| Crystal | Space group | Case | Method | Remark | Result | measured |
|---|---|---|---|---|---|---|
| half-Heusler ScNiBi | F-43m | - | hybrid DFT (HSE06) | - | computed smallest direct gap 1.389 eV | - |
| Mo (molybdenum) | - | - | DFT (PBE) | - | density of states within about 0.4 eV of the Fermi level 0.667 states/eV per atom | - |
| 2H-silicon carbide | - | - | DFT (PBEsol) | - | shear modulus (Hill average) 184.7 GPa; Young's modulus (Hill average) 434.2 GPa; energy relative to the zinc blende structure 2.02 meV/atom; Poisson's ratio (Hill average) 0.175; Vickers hardness (empirical estimate) 27.89 GPa | SiC (phase not stated): shear modulus 169 GPa (296 K, listed among synthetic fibers), Vickers hardness 2600 kgf/mm²; SiC (α (mainly 6H), P63mc): Young's modulus 410 GPa (ceramic, 99.3% dense, sintered with 3700 ppm B, minor graphite); SiC (α, P63mc): Poisson's ratio 0.19 (ceramic) |
| LiHg | Pm-3m | using the LiPb cell parameters | DFT (PBEsol) | - | mean distance to the nearest neighbour 3.040 Å; mean distance from the Hg site to its 8 nearest neighbours 3.040 Å | - |
| TaP2 (tantalum diphosphide) | P6/mmm | - | SCAN | - | volume 14.5 Å³ per atom | - |
| rocksalt rubidium iodide | - | P = 1 GPa | DFT (PBEsol) | without LO-TO splitting | highest zone-center phonon 88 cm⁻¹ | RbI (Fm-3m): highest zone-centre phonon 76 cm⁻¹ (film, far-infrared transmission) |
| delafossite AgInO2 | R-3m | -0.5% biaxial strain in the (0001) plane | DFT (PBEsol) | - | strain normal to the (0001) plane 0.281 % | - |
| B2 ScAg | - | - | PBE+rVV10L | - | density of states within about 0.2 eV of the Fermi level 0.851 states/eV per atom; mean Fermi velocity 4.410 10⁵ m/s; Drude plasma energy (mean over directions) 4.884 eV; resistivity times mean free path, ρλ (mean over directions) 10.52 10⁻¹⁶ Ω m² | - |
| hexagonal close-packed lithium metal | - | uniaxial strain ε = -1.5% along [0001] | revPBE+D3(BJ) | - | density of states within about 0.2 eV of the Fermi level 0.463 states/eV per atom; mean Fermi velocity 7.574 10⁵ m/s; Drude plasma energy (mean over directions) 6.854 eV; Drude plasma energy (in the basal plane) 6.794 eV; Drude plasma energy (along c) 6.971 eV; resistivity times mean free path, ρλ (mean over directions) 8.733 10⁻¹⁶ Ω m² | unstrained Li (Im-3m): plasma energy 6.4 eV (by fitting optical data), plasma energy 6.4 eV (Drude fit to optical data) |
| hcp lanthanum | P63/mmc | ε_biax = -0.75% in the (10-10) plane | DFT (PBEsol) | - | density of states within about 0.2 eV of the Fermi level 1.756 states/eV per atom; Drude plasma energy (mean over directions) 5.377 eV; resistivity times mean free path, ρλ (mean over directions) 8.110 10⁻¹⁶ Ω m²; energy relative to the unstrained cell 0.867 meV/atom; mean in-plane stress, positive in tension -0.484 GPa | - |
| Li2IrGa | F-43m | - | PET-OMAD-S (machine-learned potential) | - | longitudinal speed of sound in a polycrystal 4.172 km/s; transverse speed of sound in a polycrystal 2.109 km/s; elastic Debye temperature 299.8 K | - |
| rutile germania | P42/mnm | ε_biax = +4.5% in the (100) plane | DFT (PBEsol) | - | volume 9.8 Å³ per atom | unstrained GeO2 (P42/mnm): volume 9.23 Å³/atom (diffraction) |
| layered LCO | R-3m | P = 10 GPa | DFT (PBE) | - | electron effective mass 1.60 electron masses | - |
| Mn2B | I4/mcm | on the lattice of Ni2B | DFT (PBEsol) | - | mean distance to the nearest neighbour 2.117 Å; mean distance from the Mn site to its 15 nearest neighbours 2.440 Å | - |
| rocksalt yttrium arsenide | - | ε_biax = -1.5% in the (001) plane | optB86b-vdW | - | computed band gap 0.00 eV | - |
| ordered GaSb0.5P0.5 | P-4m2 | - | DFT (PBE) | - | volume 25.4 Å³ per atom | - |
| rocksalt barium selenide | Fm-3m | +1% biaxial (001) strain at constant perpendicular cell length | r2SCAN+D4 | - | energy relative to the unstrained cell 2.161 meV/atom; mean in-plane stress, positive in tension 0.984 GPa | - |
| NiB (nickel monoboride) | Cmcm | ε_biax = +2% in the (001) plane | PET-MAD-S 1.6 (machine-learned potential) | - | lowest optical phonon at the zone centre (negative if imaginary) 175.9 cm⁻¹ | - |
| TaNbSi | P3m1 | - | DFT (r2SCAN) | - | resistivity times mean free path, ρλ (mean over directions) 14.27 10⁻¹⁶ Ω m²; resistivity times mean free path, ρλ (in the basal plane) 12.80 10⁻¹⁶ Ω m²; resistivity times mean free path, ρλ (along c) 18.54 10⁻¹⁶ Ω m²; Poisson's ratio (Hill average) 0.387; longitudinal speed of sound in a polycrystal 4.807 km/s; transverse speed of sound in a polycrystal 2.068 km/s | - |
| AgIn | P3m1 | - | DFT (r2SCAN) | - | volume 21.1 Å³ per atom | - |
| Pb2ZnTe3 | P-3m1 | - | DFT (LDA) | - | density of states within about 0.2 eV of the Fermi level 0.113 states/eV per atom | - |
| BeZn2S3 | P3m1 | +2% biaxial strain in the (10-10) plane | GLLB-SC | - | hole mass (harmonic mean over directions) 0.498 m_e | - |
| BN (boron nitride) | F-43m | uniaxial strain ε = +1.5% along [110] | PET-OMat-S (machine-learned potential) | - | mean lattice thermal conductivity at 300 K 712.2 W/(m K); mean lattice thermal conductivity at 300 K with a single isotope of each element 1478 W/(m K) | unstrained BN (cubic, F-43m): thermal conductivity 760 W/(m K) (300 K) |
| MgZnO2 | P-6m2 | -1% uniaxial strain along [1-100] | DFT (PBEsol) | - | bulk modulus 145 GPa | - |